{"compound": "TaVWSi₆", "space_group": "Fmm2", "method": "GGA-PBEsol", "elastic Debye temperature [K]": 622.3}
{"compound": "AuInSn", "space_group": "P63mc", "system": "Li substituting for Au, 1 in 8", "method": "MS-B86bl", "remark": "doubtful: it includes the strain energy of another functional's geometry", "substitution energy [eV]": -0.05}
{"compound": "Fe₅Ni₃", "space_group": "Cmmm", "system": "Fe_Ni× center (next to 8 Fe and 4 Ni), in the nickel-rich limit, using a cell of 32 atoms", "method": "GGA-PBEsol", "formation energy [eV]": 0.48}
{"compound": "anticotunnite Li₂O", "system": "(010) facet, 7.7 Å thick layer", "method": "GGA-PBEsol", "surface energy [J/m2]": 0.88}
{"compound": "LuAgTe₂", "space_group": "P-42₁m", "method": "PET-OMAD-S+D3(BJ) (machine-learned potential)", "remark": "doubtful: it relaxed to a cell whose proportions differ from the given one's by over 8%", "volume [Å³/atom]": 25.6}
{"compound": "ZnPo", "space_group": "F-43m", "system": "Ga substituting for Zn, 1 in 16", "method": "r2SCAN meta-GGA", "calculated gap between filled and empty levels [eV]": 0.000}
{"compound": "SrTiN₂", "space_group": "P4/nmm", "system": "(100) facet, 9.6 Å thick layer", "method": "HSE06 hybrid DFT", "ionization potential [eV]": 3.96}
{"compound": "Ca₂Zn₃", "space_group": "Immm", "system": "(100) facet, 8.8 Å thick layer", "method": "BEEF-vdW", "calculated band gap [eV]": 0.00}
{"compound": "γ-GaSe", "space_group": "R3m", "system": "Re substituting for Ga (site 2 of 2), 7.14% Re", "method": "HSE06 hybrid DFT", "calculated widest gap near the Fermi level [eV]": 1.359, "calculated gap between filled and empty levels [eV]": 1.359, "measured": "undoped GaSe (R3m): band gap = 2.0 eV"}
{"compound": "Y₃Pt₂AuZn₃", "space_group": "P31m", "method": "AM05", "density of states within about 0.4 eV of the Fermi level [states/eV per atom]": 0.648}
{"compound": "Ta₂Co₃Sn", "system": "thin (10-10)-oriented layer, approximately 13 Å thick, indexed in the unit cell of the ordered structure", "method": "DFT-LDA", "density of states within about 0.2 eV of the Fermi level [states/eV per atom]": 1.301}
{"compound": "CrMnPd₆", "space_group": "P4/mmm", "system": "Re_Mn center, on 1 of 4 sublattice sites", "method": "GGA-PBEsol", "density of states within about 0.4 eV of the Fermi level [states/eV per atom]": 1.041, "spin polarisation near the Fermi level [%]": 43.83, "net spin moment of the cell [μB]": 23.84, "largest spin moment on one atom [μB]": 3.937}
{"compound": "Ca₂MnBr₆", "space_group": "P-31m", "system": "Vac_Br× center, 27-atom host supercell", "method": "rVV10", "net spin moment of the cell [μB]": 14, "largest spin moment on one atom [μB]": 4.502}
{"compound": "HgSe", "space_group": "Pmmn", "system": "(100) facet, 8.7 Å thick layer", "method": "DFT-LDA", "remark": "doubtful: it includes the strain energy of another functional's geometry", "surface energy [J/m2]": 0.28}
{"compound": "Cu₂CdSiS₂Se₂", "space_group": "Fmm2", "method": "GGA-PBEsol", "hole mass (harmonic mean over directions) [m_e]": 0.386, "shear modulus (Hill average) [GPa]": 27.69, "Young's modulus (Hill average) [GPa]": 74.17, "Poisson's ratio (Hill average)": 0.339, "longitudinal speed of sound in a polycrystal [km/s]": 4.758}
{"compound": "Ta4Nb3V", "space_group": "P4/mmm", "system": "Pb substituting for Nb (14-fold site), 1 in 12", "method": "DFT-LDA", "remark": "doubtful: it includes the strain energy of another functional's geometry", "substitution energy [eV]": 0.68}